Calculated properties

KRbHfCl6 (space group F-43m) by GGA-PBEsol => Hill shear modulus 8.54 GPa, Hill Young's modulus EH 21.92 GPa, max. Γ phonon freq. (computed cell) 340.8 cm^-1, Poisson's ratio νH in the Hill approximation 0.283, isotropic aggregate VP 2.845 km/s, transverse sound velocity vt of the polycrystalline aggregate 1.565 km/s
Hf2ZrS6 (space group C2/m) by DFT-LDA => volume per atom 21 Å3/atom
Bi2Sb2SeSTe4 (space group #8) by PBE+D3(BJ) => E_form -0.2 eV per atom
PtTaS2Se2 (space group #164), v(S)^× center, 24-atom supercell by PBE+D3(BJ) => mean radial displacement of the defect's first coordination shell (positive outward) -0.013 Å, greatest distance moved by any host atom 0.036 Å
orthorhombic zinc monoantimonide (space group #61), (010) facet, 11.7 Å slab by GGA-PBE => calculated direct band gap 0.662 eV
LaMnSi (space group P4/nmm) by revPBE => density of states within about 0.2 eV of the Fermi energy 0.711 states/eV per atom, DOS spin polarization near EF -67.87 %, maximum site-projected spin moment 1.907 μ_B [experiment: ordered moment 3.27 μB (for Mn, at 1.4 K, by neutron diffraction, on a polycrystal)]
Zn2GeSiN4 (space group #7), Ge(Zn)^× center (site 1 of 2), 32-atom supercell by PBE0@PBE (remark: doubtful) => calculated maximum gap around the Fermi energy 2.542 eV
LuLa, (11-20) film, about 11 Å thick, with Sc for the outermost La by DFT-LDA => density of states within about 0.2 eV of the Fermi energy 1.901 states/eV per atom
ZnCu6Ge (space group #187), Zn(Cu)^× center (site 2 of 2), 24-atom supercell by GGA-PBEsol => density of states within about 0.4 eV of the Fermi energy 0.300 states/eV per atom
SnO (space group Pmn21), sheet, 3 layers by DFT-LDA => E_vac − E_CBM 3.6 eV [experiment: SnO (P4/nmm): electron affinity 3.8 eV (printed film about 4 nm thick, UPS)]
PdCoSi4 (space group P4/mmm), Au substituting for Pd, 1 in 4 by PET-OMat-S (machine-learned potential) => substitution energy E_sub 1.4 eV
Ta (space group Im-3m), (110) surface, 11.7 Å film by MACE-MPA-0 (machine-learned potential) => surface energy 2.2 J/m² [experiment: Ta (bcc, Im-3m): mean surface energy 2.8 J/m²]
rock salt lead selenide (space group #225), (110) facet, 6.6 Å slab by GGA-PBE => work function 4.4 eV
MoNbSe2S2 (space group #156), Se(Mo)^× center, pure-element reservoirs, 24-atom supercell by GGA-PBE (remark: doubtful: it includes the strain energy of another functional's geometry) => formation enthalpy 5.4 eV
ZrVSi2 (space group Pmn21), (100) surface, 3.7 Å film by GGA-PBE => work function 4.0 eV
SnTi2ZrTe8 (space group #10) by r2SCAN+rVV10 => density of states within about 0.4 eV of the Fermi energy 0.441 states/eV per atom
4H-ZnS (space group P63mc), (11-20) surface, 3.8 Å film by PBE0 => calculated band-gap energy 4.9 eV [experiment: bulk ZnS (4H, P63mc): band gap 3.85 eV]
Zn3BeS3Se (space group #160), (11-20) facet, 3.8 Å slab by DFT-LDA (remark: doubtful: it includes the strain energy of another functional's geometry) => surface energy 0.6 J/m²
Zn2MgS3 (space group #160), (11-20) facet, 7.7 Å slab by HSEsol => E_vac − E_CBM 3.0 eV
YBi3Cl12 (space group Im-3m) by GGA-PBE => calculated band-gap energy 2.2 eV
cesium dichloroiodide (CsICl2) (space group #166), (10-10) facet, 7.2 Å slab by HSE06@PBE => calculated direct band gap 3.351 eV
diyttrium carbide (Y2C), film, in (11-20) orientation,, approximately 7 Å thick, with La on the outermost Y sites by HSE06 hybrid DFT => calculated band-gap energy 0.0 eV
WC-type niobium nitride, (11-20) facet, 7.3 Å slab by GGA-PBEsol => density of states within about 0.2 eV of the Fermi energy 0.566 states/eV per atom
TiGeSi (space group #43), (100) facet, 3.7 Å slab by GGA-PBE => work function 3.9 eV